Simulation summary

| Crystal | Space group | Theory | Result |
|---|---|---|---|
| W₅As₄ | I4/m | PBEsol | mean atomic volume 16.6 Å³ per atom |
| RbKCaSnO₄ | I4̄ | HSE06 | computed band gap Eg 4.36 eV |
| TiSi₁₇N₂₄(100) | Pm | r2SCAN | specific surface energy 2.26 J/m² |
| Li₂GdSiO₃N | Cm | an estimate of Ce³⁺'s light (r²SCAN+U ΔSCF and a learned potential's force constants, scaled to measurement) | predicted energy of the 5d–4f luminescence of Ce³⁺ 2.92 eV |